Task: estimate the LDA result for Ba2PdO4 in Cmmm.
Answer: V/N 19 Å³ per atom

Q: What does PBEsol give for Mg<sub>4</sub>ZnO<sub>5</sub> in No. 139 ((001) in-plane biaxial strain of +2.4%)?
A: The energy difference ΔE with respect to the unstrained lattice is 9.319 meV per atom and the avg. in-plane stress (+ = tension) is 6.492 GPa.

Task: estimate the LDA result for Ba<sub>3</sub>Sc<sub>4</sub>O<sub>9</sub> in No. 166 (remark: doubtful).
Answer: electron band mass 1.64 m_e

Q: What does WC give for ZrV<sub>2</sub>Ru<sub>3</sub> in No. 123?
A: The electronic density of states near the Fermi level (within about 0.2 eV) is 0.911 states/eV per atom.

Task: estimate the AM05+SOC result for CoMnO<sub>3</sub> in No. 148.
Answer: net spin moment 0.0 μ_B/atom
As measured, CoMnO3 (R-3) has a saturation moment per atom of 0.144 μB (ilmenite, extrapolated to 0 K and infinite field).

Task: estimate the r2SCAN result for SrSiF<sub>6</sub> in No. 148 (remark: without LO-TO splitting).
Answer: highest Γ-point phonon frequency 721 cm⁻¹

Task: estimate the PET-OMAD-S (machine-learned potential) result for Sb4GaNAs4 in I-4.
Answer: V/N 24 Å³ per atom

Q: What does r2SCAN+D3(BJ) give for SnH<sub>4</sub> in No. 15 (at 1 gigapascals)?
A: The V/N is 13 Å³ per atom.

Q: What does HSEsol+SOC give for AgAuIn<sub>4</sub> in No. 123?
A: The electronic density of states near the Fermi level (within about 0.2 eV) is 0.318 states/eV per atom.

Q: What does PET-OMat-S (machine-learned potential) give for Sr<sub>6</sub>Bi<sub>3</sub>I<sub>2</sub>Br in No. 12?
A: The transverse wave speed c<sub>T</sub> in a polycrystalline solid is 1.441 km s⁻¹ and the elastic Debye temperature θ<sub>D</sub> is 138.3 K.

Q: What does evGW@r2SCAN give for SiGe<sub>3</sub>Cl<sub>8</sub> in No. 6?
A: The calculated electronic band gap is 4.1 eV.

Q: What does PBEsol give for Ge-III ((001) in-plane biaxial strain of +1.5%)?
A: The V/N is 21 Å³ per atom.
In the lab, unstrained Ge (P43212) shows a volume of 20.45 Å³/atom (diffraction).

Task: estimate the HSE12s result for dhcp Pd in No. 194.
Answer: lowest zone-centre optic mode frequency (negative when imaginary) -32.01 cm⁻¹

Q: What does HSE06 give for Sr<sub>5</sub>N<sub>2</sub>S<sub>2</sub> in No. 12?
A: The elastic Debye temperature θ<sub>D</sub> is 295.8 K.

Task: estimate the PBEsol result for Na<sub>2</sub>CdSe<sub>2</sub> in No. 156.
Answer: bulk modulus K 29 GPa

Task: estimate the SevenNet-l3i5 (machine-learned potential) result for BaPd<sub>2</sub>Al in No. 194 (remark: without LO-TO splitting).
Answer: highest Γ-point phonon frequency 287 cm⁻¹

Task: estimate the r2SCAN result for Mn<sub>2</sub>CoAl in No. 216 (uniaxial strain ε = -1% along [001]).
Answer: maximum spin magnetic moment on a single atom 3.663 Bohr magnetons, energy difference ΔE with respect to the unstrained lattice 0.184 meV per atom and uniaxial tensile stress (negative in compression) -0.454 GPa

Task: estimate the PBEsol result for NaScSe<sub>2</sub> in No. 122.
Answer: total (electronic + ionic) dielectric constant 9

Task: estimate the HSE06 result for MgBeZn<sub>2</sub>O<sub>4</sub> in No. 121.
Answer: lowest zone-centre optic mode frequency (negative when imaginary) 173.0 cm⁻¹

Task: estimate the vdW-DF-C09 result for Ag₂FePbS₄ in No. 42 (remark: doubtful: it includes the strain energy of another functional's geometry).
Answer: formation energy -0.3 eV atom⁻¹

Task: estimate the PBEsol result for TaRhCu2 in I4/mmm.
Answer: formation energy -0.2 eV atom⁻¹

Task: estimate the HSE06 result for Be<sub>6</sub>ZnS<sub>2</sub>Se<sub>5</sub> in No. 160.
Answer: formation energy -1.0 eV atom⁻¹

Task: estimate the RS-DDH result for ZrO2 in C2/m (on the lattice of TiO2).
Answer: calculated electronic band gap 6.3 eV
Experiment gives unstrained ZrO2 (P21/c) a band gap of 5.5 eV.

Q: What does SCAN+rVV10 give for InGa<sub>2</sub>B<sub>2</sub>P<sub>5</sub> in No. 160?
A: The calculated electronic band gap is 0.3 eV.

Q: What does PBEsol give for Sr<sub>2</sub>ZnO<sub>2</sub>Br<sub>2</sub> in No. 12 (+1% (100) biaxial strain, out-of-plane dimension fixed)?
A: The total (electronic + ionic) dielectric constant is 13.

Task: estimate the r2SCAN+D3(BJ) result for Hf<sub>2</sub>Sn<sub>2</sub>Se<sub>3</sub>S<sub>5</sub> in No. 8.
Answer: electron band mass 0.53 m_e

Task: estimate the SevenNet-l3i5 (machine-learned potential) result for NaCuC<sub>2</sub> in No. 123 (remark: without LO-TO splitting).
Answer: highest Γ-point phonon frequency 1942 cm⁻¹

Task: estimate the LDA (VWN) result for Mo<sub>2</sub>WAl in No. 225 (lattice fixed to that of Ti<sub>2</sub>WAl).
Answer: electronic density of states near the Fermi level (within about 0.2 eV) 0.901 states/eV per atom and avg. Fermi velocity v<sub>F</sub> 4.173 10⁵ m/s

Task: estimate the vdW-DF2 result for Mo<sub>2</sub>WAl<sub>9</sub> in No. 69.
Answer: V/N 16 Å³ per atom

Task: estimate the r2SCAN result for ZrSc<sub>3</sub>In<sub>2</sub>Al<sub>2</sub> in No. 107.
Answer: formation energy -0.5 eV atom⁻¹

Q: What does HSE06 give for HfNb2N in P4/nmm (+3% biaxial strain in the (001) plane, other dimensions held)?
A: The energy difference ΔE with respect to the unstrained lattice is 35.40 meV per atom and the avg. in-plane stress (+ = tension) is 11.76 GPa.

Q: What does MACE-MPA-0 (machine-learned potential) give for Li<sub>2</sub>Lu<sub>2</sub>STe<sub>3</sub> in No. 5?
A: The shear modulus (VRH average) is 6.09 GPa, the Hill Young's modulus E<sub>H</sub> is 16.65 GPa, the Poisson's ratio (Voigt–Reuss–Hill average) is 0.366, the polycrystalline longitudinal sound velocity is 2.422 km s⁻¹, the transverse wave speed c<sub>T</sub> in a polycrystalline solid is 1.114 km s⁻¹ and the elastic Debye temperature θ<sub>D</sub> is 116.6 K.